[MS-PBEl] IrGe2 in #140: calculated energy band gap = 0.00 eV
[AM05] Rb2SeCl4IBr in #107: calculated energy band gap = 1.78 eV
[SCAN] ordered Mg0.6Zn0.4 in #71: calculated energy band gap = 0.00 eV
[HSE06] CdZn2In2O6 in #160, (11-20)-plane biaxial strain: +1.5%: calculated energy band gap = 1.96 eV
[WC] NaLiSrBr4 in #8, 3 GPa: calculated energy band gap = 4.11 eV
[B3LYP] Cu2SiS3 in #36, +1% [100] uniaxial strain: calculated energy band gap = 2.74 eV; vs expt.: unstrained Cu2SiS3 (phase not stated): band gap 2.56 eV
[PBEsol] TiSiC2 in #186, 10 GPa: calculated energy band gap = 0.92 eV
[HSE06] Ni3Sn2Pb in R32: calculated energy band gap = 0.00 eV
[WC] TiSn in #194: calculated energy band gap = 0.00 eV
[HSE06] ordered Nb0.5Ta0.5SiC2 in #156: calculated energy band gap = 0.00 eV
[HSE06] L12 PdCu3, 4.5 GPa: calculated energy band gap = 0.00 eV; vs expt.: PdCu3 (Fm-3m) at ambient pressure: band gap 0 eV (a metal, no gap)
[GFN1-xTB (tight binding)] Ge2Si2C in #160, (0001)-plane biaxial strain: +1.2%: calculated energy band gap = 0.00 eV
[DSH] ordered Cd0.5Hg0.5C2N2Se2 in #82: calculated energy band gap = 4.64 eV
[LDA] BaSrScSbO6 in #216: calculated energy band gap = 3.85 eV
[HSE06] YNi in #63 (remark: doubtful: it relaxed to a cell whose proportions differ from the given one's by over 8%): calculated energy band gap = 0.00 eV
[GW (G₀W₀@r²SCAN)] ordered Ge0.125Si0.875 in #8: calculated energy band gap = 1.19 eV
[HSE06] AgScSe2 in I-42d, on the lattice of AgInSe2: calculated energy band gap = 2.67 eV
[SG4] NiPdCu8In2 in #71: calculated energy band gap = 0.00 eV
[HISS] Sn2SiS2Se4 in #156, 2 GPa: calculated energy band gap = 1.08 eV
[MS0] Sc2Si in #140: calculated energy band gap = 0.00 eV
[r2SCAN] CaGeTe2 in #1: calculated energy band gap = 1.12 eV
[HSE06] BaSr2Pb3Se6 in C2/m: calculated energy band gap = 2.15 eV
[r²SCANh] AcCuTeO6 in #149: calculated energy band gap = 2.16 eV
[HSE06] ordered In0.625Ga0.375As in #160, lattice parameters set to In5Ga3P8 values: calculated energy band gap = 0.98 eV
[HSE06] Cd6ZnS7 in #160: calculated energy band gap = 2.24 eV
[HSE06] ordered In0.5Ga0.5N in #10: calculated energy band gap = 1.28 eV; vs expt.: In0.5Ga0.5N (alloy, wurtzite, P63mc): band gap 1.75 eV (film, 295 K, optical absorption)
[HSE06] ordered MnS0.25Te0.75 in #160 (remark: not the ground state): calculated energy band gap = 1.17 eV
[HSE06] Mg4Hg2Te5S in #1: calculated energy band gap = 1.90 eV
[DD-RSH-CAM] γ-InSe in #160, -1% [1-100] uniaxial strain: calculated energy band gap = 1.56 eV; vs expt.: unstrained InSe (γ, R3m): band gap 1.25 eV (single crystal, 298 K, PL peak energy, exfoliated multilayer flake about 20 nm thick, photoluminescence)
[HSE06] As3AlN3P in #156: calculated energy band gap = 0.00 eV
[r2SCAN] CsMgSb in #129: calculated energy band gap = 1.16 eV
[LDA (VWN)] MgAg2Cu in #139, (110)-plane biaxial strain: +1.2%: calculated energy band gap = 0.00 eV